DFT results

PBEsol gives Cd4 O8 Si1 Sn1 (space group No. 216) a Poisson's ratio (Voigt–Reuss–Hill average) of 0.382, a speed of sound (longitudinal, polycrystalline) of 5.450 km s⁻¹, an isotropic aggregate V_S of 2.386 km s⁻¹ and a Debye temperature from elastic constants of 343.3 K.

vdW-DF3-opt2 predicts that MgScSe2 (space group R-3m) has a cell volume per atom of 20.3 Å³ per atom.

PET-OMat-S (machine-learned potential) predicts that Sc1 Sn1 Zr1 (space group No. 107) (remark: without LO-TO splitting) has a highest Γ-point phonon frequency of 211 cm-1.

r2SCAN predicts that YC2 (space group P6/mmm) (on the lattice of YB2) has a density of electronic states g(E) within roughly 0.2 eV on either side of the Fermi level of 0.410 states/eV per atom and an average electron speed at the Fermi level of 7.254 10⁵ m/s.

revTPSS predicts that Co1 Ge1 Ni1 Si3 (space group No. 160) (ε_[0001] = -0.8%, uniaxial) has a calculated bandgap of 0.00 eV.

TASK predicts that GaVO4 (gallium orthovanadate) (space group No. 82) has an electron band mass of 2.91 mₑ.

PET-MAD-S 1.6 (machine-learned potential) gives Mg1 Se1 Te2 Zn2 (space group No. 156) a bulk modulus K of 44 GPa.

LDA predicts that Se1 Sn2 (space group No. 63) (at a pressure of 2 GPa) has a density of electronic states g(E) within roughly 0.2 eV on either side of the Fermi level of 0.088 states/eV per atom.

In the lab, Pd1 Ti2 (I4/mmm) shows a volume of 16.00 Å³/atom (diffraction). HSE06 gives Pd1 Ti2 (space group No. 129) a cell volume per atom of 16.3 Å³ per atom.

r2SCAN gives InOF (indium oxide fluoride) (space group No. 14) a calculated direct gap E_g,dir of 1.686 eV.

LDA predicts that O6 Os1 Sr2 (space group No. 147) (remark: doubtful) has an electron band mass of 0.87 mₑ.

r2SCAN0 predicts that Cd2 O8 Sn3 (space group No. 12) (at a pressure of 4.5 GPa) has a cell volume per atom of 12.8 Å³ per atom.

r2SCAN gives Ga1 In1 N4 Sc2 (space group No. 38) a cell volume per atom of 13.9 Å³ per atom.

Experiment gives SiC (cubic, beta, F-43m) a formation enthalpy of -65.3 kJ/mol (298.15 K). rSCAN predicts that SiC (space group Ama2) (remark: doubtful: it includes the strain energy of another functional's geometry) has a formation energy per atom of 0.78 eV per atom.

rev-vdW-DF2 predicts that In1 Pd7 (space group No. 139) (uniaxially strained by +3% along [100], zero transverse strain) has a density of electronic states g(E) within roughly 0.2 eV on either side of the Fermi level of 1.331 states/eV per atom.

LDA predicts that TiAgZn (space group P-6m2) has a cell volume per atom of 14.9 Å³ per atom.

r2SCAN predicts that CuGePS (space group R3m) has a cell volume per atom of 18.7 Å³ per atom.

r2SCAN+D4 predicts that BSiPN4 (space group R3) (+4.5% biaxial strain in the (10-10) plane, other dimensions held) has a softest optical mode frequency at q = 0 (negative if unstable) of 258.2 cm-1, a direction-averaged optical dielectric constant of 3.654 and an isotropically averaged refractive index n(λ → ∞) of 1.911.

PBEsol gives As2 B3 Sb1 (space group No. 156) ((10-10) biaxial strain, ε = -0.75%) a cell volume per atom of 14.8 Å³ per atom.

r2SCAN+rVV10 gives Cd1 Ge2 I6 (space group No. 12) a cell volume per atom of 35.8 Å³ per atom.

HSE06 gives Ni1 Ta2 W1 (space group No. 123) a bulk modulus K of 236 GPa.

r2SCAN+D3(BJ) gives In6 Ir1 (space group No. 123) (remark: doubtful) a density of electronic states g(E) within roughly 0.2 eV on either side of the Fermi level of 0.462 states/eV per atom.

MACE-MPA-0 (machine-learned potential) gives Ti1 W1 Zn4 (space group No. 216) a cell volume per atom of 14.2 Å³ per atom.

r2SCAN+SOC gives ordered ScP0.25As0.75 (space group No. 65) (ε_[010] = +1.5%, uniaxial) a cell volume per atom of 20.3 Å³ per atom.